Computed values

According to r2SCAN, HgLiAs (space group P63mc) has a V/N of 20.7 Å^3/atom. According to r2SCAN, Y2WO6 (space group C2/m) has a V/N of 15.8 Å^3/atom. In experiments on Y2WO6 (P212121), the volume is 12.98 Å³/atom (diffraction). At the r2SCAN0 level, CsBaCl3 (space group Pm-3m) shows a V/N of 42.8 Å^3/atom. According to HSE06, LuAgTe2 (space group R-3m) has a V/N of 28.6 Å^3/atom. According to r2SCAN+U, Co2Sr2K2O7 (space group P-31m) has a V/N of 16.2 Å^3/atom. At the PBE level, MgLiRbS2 (space group I-4m2) shows a V/N of 23.9 Å^3/atom. At the PBE level, Cu3YO4 (space group Pm-3n) shows a V/N of 11.3 Å^3/atom. According to PBE, Y2NiAs2 (space group P63/mmc) has a V/N of 20.8 Å^3/atom. At the r2SCAN level, rhombohedral CrCl3 (space group R-3) shows a V/N of 23.5 Å^3/atom. In experiments on CrCl3 (P3212), the volume is 22.60 Å³/atom (diffraction). At the PBE level, Zn4CeKGe4 (space group Cmmm) shows a V/N of 20.4 Å^3/atom. According to r2SCAN, MoNbO4 (space group I41md) has a V/N of 11.8 Å^3/atom. According to r2SCAN+rVV10, MgK2GeS4 (space group I-42m) has a V/N of 23.3 Å^3/atom. According to LAK, CaSrSi (space group Pnma) has a V/N of 30.3 Å^3/atom. In the lab, it shows a volume of 30.63 Å³/atom (diffraction). At the r2SCAN level, TiMgN2 (space group R-3m) shows a V/N of 9.8 Å^3/atom. According to r2SCAN+U, Fe2Lu3Na5O10 (space group C2/m) has a V/N of 12.1 Å^3/atom. According to r2SCAN, YPt2Sn2 (space group P21/m) has a V/N of 21.9 Å^3/atom. According to r2SCAN+U, FeRb2F4 (space group I4/mmm) has a V/N of 17.4 Å^3/atom. According to r2SCAN+U, Sr2CrRuO6 (space group Pmma) has a V/N of 11.8 Å^3/atom. According to r2SCAN+U, CoSr2O4 (space group P21) has a V/N of 15.7 Å^3/atom. At the r2SCAN+rVV10 level, Ti2BeN3 (space group P2/m) shows a V/N of 9.1 Å^3/atom. According to r2SCANh, NaAs3O4Cl2 (space group P1) has a V/N of 21.3 Å^3/atom. At the r2SCAN level, Pb2Ni2Mg13 (space group Immm) shows a V/N of 21.4 Å^3/atom. At the r2SCAN+rVV10 level, H2TeO4 (space group P21/c) shows a V/N of 9.6 Å^3/atom. According to r2SCAN+rVV10, CsAlTeS (space group Immm) has a V/N of 35.0 Å^3/atom. According to r2SCAN+rVV10, Au3Na2CsAs2 (space group R-3m) has a V/N of 25.1 Å^3/atom. At the r2SCAN level, KMnTe2 (space group I-4m2) shows a V/N of 33.6 Å^3/atom. According to r2SCAN+rVV10, RhLu3O6 (space group R-3) has a V/N of 12.9 Å^3/atom. At the r2SCAN level, Ir2B3 (space group Cm) (non-spin-polarized) shows a V/N of 10.3 Å^3/atom. At the r2SCAN+rVV10 level, CrO2F2 (space group Fmm2) shows a V/N of 13.9 Å^3/atom. In experiments on CrO2F2 (P21/c), the volume is 12.49 Å³/atom (153 K, diffraction). At the PBE level, Ti2Ni5Pd (space group Cmcm) shows a V/N of 12.4 Å^3/atom. According to r2SCAN, BaCrPa2CN4 (space group Immm) has a V/N of 14.3 Å^3/atom. According to r2SCAN, K11Sb4 (space group Pm-3m) has a V/N of 40.1 Å^3/atom.